Simulation summary

Q: What does PBE0 give for Ni₂ZrAl (space group Fm-3m)?
A: The volume is 14.1 Å³ per atom.

Experimentally, MoSi2 (I4/mmm) has a volume of 13.42 Å³/atom (diffraction).
Task: estimate the optB86b-vdW result for C11b molybdenum disilicide.
Answer: volume 13.5 Å³ per atom

As measured, Ba3Er2P4S16 (Pbcn) has a volume of 24.56 Å³/atom (293 K, diffraction).
Q: What does HSEsol give for Ba₃Er₂P₄S₁₆ (space group Pbcn)?
A: The volume is 24.2 Å³ per atom.

Task: estimate the BEEF-vdW result for BaCuSF (barium copper sulfur fluoride) (space group P4/nmm).
Answer: volume 19.8 Å³ per atom